First-principles data

WC run on rhombohedral Pb₂CdSn₂S₅ (space group R3̄m), (0001)-plane biaxial strain: +1.5% finished: volume = 24.4 A^3/atom
BEEF-vdW run on triclinic HfZr₃O₈ (space group P1) finished: calculated bandgap = 3.75 eV
AM05 run on tetragonal YSc₃Cu₄ (space group P4/mmm) (remark: doubtful: it includes the strain energy of another functional's geometry) finished: ΔEf = -0.23 eV/atom
r²SCAN+D3(BJ) run on hexagonal Ga₄Se₃S (space group P6₃mc), (0001)-plane biaxial strain: +2.4% finished: cell parameter a = 3.801 angstrom, c = 31.45 angstrom, ρ = 4.623 g/cm3, average nearest-neighbor distance = 2.438 angstrom, shortest Ga–neighbor distance in the first coordination shell = 2.396 angstrom, longest Ga bond length in the first coordination shell = 2.470 angstrom
DFT-PBEsol run on trigonal K₂InScS₄ (space group P3̄m1) finished: bulk modulus K = 50 GPa
SevenNet-l3i5 (machine-learned potential) run on hexagonal TiAg₂Ga (space group P6₃/mmc) finished: bulk modulus K = 102 GPa
PET-OMat-S (machine-learned potential) run on In4GaSb5 (space group I-4) finished: ΔEf = -0.11 eV/atom
DD-r²SCANH run on trigonal WSSe (space group P3̄m1), -2.4% equibiaxial strain in (0001), other strain components zero finished: calculated bandgap = 1.34 eV [measured: WSSe (P3m1): optical gap 1.84 eV (film, 1 layer, photoluminescence band centre)]
WC run on monoclinic TaVSi₄ (space group Cm), same cell size and shape as TaNbSi₄ finished: mean density of states in a window of roughly ±0.2 eV centred on EF = 0.650 states/eV per atom
DFT-r2SCAN run on orthorhombic TaIr (space group Cmcm) finished: electron-phonon coupling strength λ = 0.616, mean free path of electrons at 300 K = 6.838 nm
PET-OMAD-S (machine-learned potential) run on α-SrSiO3 (space group C2/c), +1.6% biaxial strain in the (100) plane, other dimensions held finished: energy relative to the unstrained structure = 4.246 meV per atom, avg. in-plane stress (+ = tension) = 2.761 GPa
DD-RSH-CAM run on RbLiGeF6 (space group P312), +1.2% shear strain between [0001] and [1-100] finished: calculated bandgap = 13.97 eV